DFT results

MS-B86bl predicts that BaSi$_{2}$ in P6/mmm, No. 191 has an atomic volume of 25 Å³/atom. As measured, it has a volume of 26.87 Å³/atom (diffraction).